Calculated properties

Compound; Space group; System; observed; Method; Remark; Result
As2O6Sr; C2/m; -; -; HSE06+BSE; -; "lowest direct exciton binding energy 0.770 eV; E_opt (first bright exciton) 3.783 eV; BSE refractive index at 589 nm 1.947"
HfSe2Te2Zr; C2/m; -2.4% biaxial strain in the (100) plane, other dimensions held; -; rVV10; without LO-TO splitting; highest phonon wavenumber at q = 0 (without LO–TO splitting) 225 cm-1
CN2O3Y6; C2/m; -; -; hybrid DFT (HSE06); -; formation energy per atom -2.29 eV atom⁻¹
Be2Br3Cl3Cs2; P1; -; -; AM05; doubtful; harmonic average of the effective mass of holes over crystal directions 4.515 m0
In3GaAlN5; R3m; -; -; DFT-PBEsol; -; formation energy per atom -0.31 eV atom⁻¹
Rh3W; P63/mmc; -; volume 14.00 Å³/atom (diffraction); MACE-MPA-0 (machine-learned potential); -; cell volume per atom 14.4 Å^3/atom
AlSnTi4; C2/m; -; -; r2SCAN+SOC; -; calculated energy band gap 0.00 eV
Ca2RhZn3; R-3m; -; -; DFT (r2SCAN); -; "e-ph resistivity at 300 K (I ∥ ab) 22.80 uOhm cm; 300 K lattice-scattering resistivity along c 39.87 uOhm cm; λ_e-ph 0.475; mean free path l_e of conduction electrons at 300 K 5.397 nm"
ZnVF6; P312; on the lattice of ZnNbF6; -; DFT-PBEsol; -; "mean density of states in a window of roughly ±0.2 eV centred on E_F 0.970 states/eV per atom; spin polarization around the Fermi energy 100 %; maximum site-projected spin moment 0.843 Bohr magnetons"
SrIrZn2; R3m; -; -; DFT-PBEsol; -; Debye characteristic temperature from elastic data 217.4 K
HgZn4S5; I-4m2; -; -; DFT (r2SCAN); -; ε(0) 11.9
AsBr2Cd4Sb; I-4; on the lattice of Cd4SbAsI2; -; DFT (LDA); -; calculated energy band gap 0.25 eV